Computed values

crystal  symmetry  system  method  average volume per atom [Å³/atom]  experiment
Fe$_2$WMoO$_8$  P2, No. 3  (010) in-plane biaxial strain of +0.8%  PBE  11.2  -
InGa$_2$AlP$_4$  Pm, No. 6  (010) in-plane biaxial strain of +0.5%  PBE  22.3  -
h-BN  P63/mmc  +2.4% uniaxial strain along [11-20]  rev-vdW-DF2  9.2  unstrained BN (P63/mmc): volume = 9.04 Å³/atom (diffraction)
InGaPAs  I2$_1$2$_1$2$_1$, No. 24  -  SevenNet-0 (machine-learned potential)  24.8  -
LaMg4Si3  P4/mmm  -  PBEsol  21.0  -
CsCl-type ZrRh  -  -  optB88-vdW  17.8  volume = 17.24 Å³/atom (diffraction)
Al$_3$PAs$_2$  I-4m2, No. 119  -  PBEsol  22.0  -
W$_3$MoS$_8$  Pmm2, No. 25  -  CHGNet 0.3.0+D3(BJ) (machine-learned potential)  17.7  -
In$_3$PAs$_2$  Imm2, No. 44  -  MACE-MPA-0 (machine-learned potential)  28.5  -
WMoO$_6$  Fm-3m, No. 225  -  r2SCAN  13.7  -
W$_2$MoS$_9$  Cmmm, No. 65  -  PET-OMAD-S (machine-learned potential)  27.0  -
Cd3SSe2  R3  +2% biaxial strain in the (0001) plane  PET-OMAD-S (machine-learned potential)  27.6  -
RbSn$_3$VO$_9$  P-6c2, No. 188  -  PBE+U  18.4  -
LiScFe$_2$O$_4$  P4/mmm, No. 123  P = 4 GPa  PBE  9.9  -
Li$_4$NbFe$_3$O$_8$  C2/m, No. 12  -  PBE+U  9.9  -
Sn$_2$Pt$_3$S$_2$Se$_8$  P-3m1, No. 164  -  PBE+D3(BJ)  21.5  -